Calculated properties

monoclinic ScAl(OH)6 in No. 7 | r2SCAN+rVV10 | ΔEf: -1.98 eV atom⁻¹
BaBe3O4 in P-62c | r2SCAN, on the structure from r2SCAN | ε∞ (r2SCAN): 3.18
RbKPtC2 in P-3m1 | r2SCAN+rVV10 | ΔEf: -0.13 eV atom⁻¹
MnCuAsS in Cmcm | r²SCAN | V/N: 18.6 Å3/atom
NaLiTe in P-62m | PBE | net magnetization: 0.00 μB per atom
cubic RhZrTe in No. 216 | PBE | V/N: 21.6 Å3/atom
tetragonal Eu5Au11In4 in No. 79 | PBE | net magnetization: 0.35 μB per atom
monoclinic Na2CuFe3O8 in No. 6 | r²SCAN (remark: the magnetic order is undecided) | net magnetization: 0.00 μB per atom
orthorhombic lithium aluminum selenide (LiAlSe2) in No. 33 | PBE | compression modulus: 36 GPa
rhombohedral magnesium boron nitride (Mg3BN3) in No. 167 | HSE06 | calculated smallest direct band-gap energy Eg,dir: 2.55 eV
BaSm2ZnO5 in Pnma | HSE06 | V/N: 14.6 Å3/atom; vs lab value: volume = 14.66 Å³/atom (diffraction)
rhombohedral HfTaC2 in No. 166 | PBEsol | net magnetization: 0.00 μB per atom
La2WO6 in Ccce | PBE | ρ: 6.71 g/cc | formation energy ΔEcp relative to the most competing phases: 14 meV atom⁻¹ | cohesive energy of the solid: 6.97 eV atom⁻¹
tetragonal VBO4 in No. 82 | r²SCAN | ρ: 2.49 g/cc | formation energy ΔEcp relative to the most competing phases: 10 meV atom⁻¹ | cohesive energy of the solid: 6.19 eV atom⁻¹
orthorhombic Hf2Co in No. 70, treated as non-magnetic | PBE | elastic shear modulus: 15 GPa | Young's modulus of elasticity: 43 GPa
Ag2AuCl5 in P-1 | r²SCAN | ΔEf: -0.49 eV atom⁻¹
tetragonal NaPtBi in No. 129 | r²SCAN | V/N: 25.3 Å3/atom
hexagonal ZrBeSi in No. 194 | r²SCAN | elastic shear modulus: 123 GPa | Young's modulus of elasticity: 287 GPa
monoclinic PdSeS in No. 7 | r2SCAN+rVV10 | ΔEf: -0.32 eV atom⁻¹
cubic LiSiB in No. 216, treated as non-magnetic | r²SCAN | ΔEf: 0.23 eV atom⁻¹
orthorhombic strontium lutetium oxide (SrLu2O4) in No. 63 | PBEsol, at 300 K with vibrations | PBEsol volume at 300 K including vibrational effects: 14.02 Å3/atom
hexagonal Eu3IF5 in No. 187 | r2SCAN+rVV10 | ΔEf: -3.73 eV atom⁻¹
Mg2Al2Se5 in P21 | r2SCAN+rVV10 | ΔEf: -1.21 eV atom⁻¹
trigonal K2AgCrCl6 in No. 164 | r2SCAN+U | largest atomic magnetic moment: 2.76 μB | net magnetization: 0.00 T | E(lowest non-FM order) − E(FM): -1 meV per magnetic atom
monoclinic Ba2SnTeS2 in No. 8 | r2SCAN+rVV10 | ΔEf: -1.67 eV atom⁻¹
triclinic C8N4S6 in No. 2 | r2SCAN+D4 | ΔEf: 0.41 eV atom⁻¹
rhombohedral TlLuO2 in No. 166 | HSE06+D3 | calculated smallest direct band-gap energy Eg,dir: 2.15 eV | bandgap calculated with spin–orbit coupling (SOC): 1.80 eV | ρ: 10.87 g/cc | formation energy ΔEcp relative to the most competing phases: 95 meV atom⁻¹
rhombohedral K3Cu3As2 in No. 166 | r²SCAN | net magnetization: 0.00 μB per atom
rhombohedral PdMoF6 in No. 148, element: Li | r2SCAN+U | mean potential for lithium intercalation: 3.64 V | specific capacity Q at full Li insertion: 83 mAh/g
tetragonal CrSeI in No. 109 | PBE | ρ: 5.32 g/cc | formation energy ΔEcp relative to the most competing phases: 43 meV atom⁻¹ | cohesive energy of the solid: 3.13 eV atom⁻¹
cubic LiMoO2 in No. 216 | r²SCAN | V/N: 9.1 Å3/atom
NiAs-type titanium arsenide | r²SCAN | net magnetization: 0.00 μB per atom